- SnNiPtLa (R3m, rhombohedral): DFT-r2SCAN volume 21.6 Å³ per atom
- AgCuLiCsBr4 (C2, monoclinic): DFT-HSE06 volume 34.4 Å³ per atom
- Li6SbO5I (F-43m): DFT-PBEsol static dielectric constant 9.5
- NaNCO (R3m): WC volume 14.4 Å³ per atom [experiment: volume 13.93 Å³/atom (diffraction)]
- MgZnO2 (R-3m), +3.6% shear strain between [0001] and [11-20]: mBEEF energy relative to the unstrained cell 3.443 meV/atom, shear stress 3.178 GPa
- GaCo2Ti (I4/mmm, tetragonal): DFT-PBEsol calculated band gap 0.00 eV
- AuSr2P (Fm-3m, cubic): r²SCANh calculated band gap 1.15 eV
- δ-SnAu (P6_3/mmc, hexagonal): DFT-HSE06 (remark: doubtful: it includes the strain energy of another functional's geometry) formation energy -0.13 eV per atom [experiment: formation enthalpy -30.5 kJ/mol, or -0.158 eV/atom (hexagonal, 298 K)]
- rubidium hexachlorostannate (R-3, rhombohedral): DFT-PBEsol lowest optical phonon at the zone centre (negative if imaginary) 18.72 cm⁻¹, mean electronic relative permittivity 2.962, long-wavelength refractive index (mean over directions) 1.721 [experiment: Rb2SnCl6 (Fm-3m): refractive index 1.658 (at 589 nm)]
- Zn2Ge2P3Bi (C2, monoclinic): DFT-r2SCAN mean distance from the Bi site to its 4 nearest neighbours 2.662 Å
- LaHBr2 (P6_3/mmc, hexagonal): HSE06+D3(BJ) calculated smallest direct gap 4.851 eV
- RuRbKSe2Cl4 (I-4m2, tetragonal): SCAN+rVV10 (remark: doubtful: the gap is so narrow that the bands may be inverted) hole mass (harmonic mean over directions) 0.557 m_e
- ZnCdMgS3 (R3m, rhombohedral): DFT-PBEsol lowest optical phonon at the zone centre (negative if imaginary) 43.68 cm⁻¹
- KRbBr2F2 (Cmcm, orthorhombic): HISS calculated band gap 4.07 eV
- ordered Mg0.5Hg0.5S (P-4m2, tetragonal), -3% uniaxial strain along [100]: DFT-r2SCAN lowest optical phonon at the zone centre (negative if imaginary) 46.81 cm⁻¹
- TaSnF6 (Fm-3m, cubic), on the lattice of FeTaF6: DFT-r2SCAN (remark: without LO-TO splitting) highest zone-center phonon frequency 782 cm⁻¹